First-principles data

| Formula | Space group | System | experiment | Theory | Remark | Result |
|---|---|---|---|---|---|---|
| Sn2HfZrO6 | No. 123 | - | - | LAK | - | computed direct gap Eg,dir 2.334 eV |
| Th2SbN2 | No. 139 | under biaxial strain of -3% in the (001) plane, other dimensions fixed | - | PBEsol | - | D(E) averaged from about 0.2 eV below to about 0.2 eV above EF 0.218 states/eV per atom; energy relative to the unstrained structure 30.08 meV per atom; mean in-plane stress σ∥ (positive = tensile) -7.781 GPa |
| D019 yttrium trialuminide | - | - | - | PET-OMAD-S (machine-learned potential) | without LO-TO splitting | maximum zone-center phonon frequency (no LO-TO splitting) 314 cm^-1 |
| CoAl5 | No. 10 | biaxial ε∥ = +1%, (001) plane | - | PBE | - | longest Co bond length in the first coordination shell 2.867 angstrom; relative change in the (001) interplanar spacing -0.870 % |
| Ni6ZnO8 | No. 2 | - | - | r2SCAN | - | net spin moment 0.13 Bohr magnetons per atom |
| GaAl2BN4 | No. 6 | - | - | rSCAN | - | average electron effective mass 0.33 m0 |
| CrZrN2 | P4/mmm | - | - | LDA | - | net spin moment 0.71 Bohr magnetons per atom |
| NiAs-type BiNi | - | - | - | PBE | - | D(E) averaged from about 0.2 eV below to about 0.2 eV above EF 0.667 states/eV per atom |
| InSc3O6 | No. 146 | biaxial ε∥ = -2%, (0001) plane | - | PET-OMAD-S+D3(BJ) (machine-learned potential) | - | energy relative to the unstrained structure 10.00 meV per atom; mean in-plane stress σ∥ (positive = tensile) -6.972 GPa |
| HgZn3S3Se | P3m1 | +3% uniaxial strain along [1-100] | - | Stillinger-Weber (force field) | - | volume 22.1 Å³/atom |
| Hg2AsI | R3m | on the lattice of Cd2AsI | - | PBEsol+D3 | - | D(E) averaged from about 0.2 eV below to about 0.2 eV above EF 0.089 states/eV per atom |
| ordered GaP0.75As0.25 | No. 38 | - | GaP0.75As0.25 (alloy, F-43m): band gap 2.12 eV (300 K, indirect, single-crystal epitaxial film, optical measurement) | GW (G0W0@PBE) | - | computed E_gap 1.93 eV |
| ZrTiWSi6 | No. 3 | biaxial ε∥ = +1.5%, (001) plane | - | PET-OMAD-S (machine-learned potential) | - | energy relative to the unstrained structure 6.936 meV per atom; mean in-plane stress σ∥ (positive = tensile) 5.059 GPa |
| ZrSSe | P63mc | - | - | PBE+D3(BJ) | - | volume 22.8 Å³/atom |
| titanium aluminide | No. 129 | +1% uniaxial strain parallel to [110] | - | RPBE | - | D(E) averaged from about 0.2 eV below to about 0.2 eV above EF 0.984 states/eV per atom; axial stress under uniaxial loading (tensile positive) 0.846 GPa |
| rock-salt rubidium bromide | No. 225 | biaxial ε∥ = +1.5%, (110) plane | unstrained RbBr (Fm-3m): volume 40.65 Å³/atom (diffraction) | PBEsol | - | volume 40.2 Å³/atom |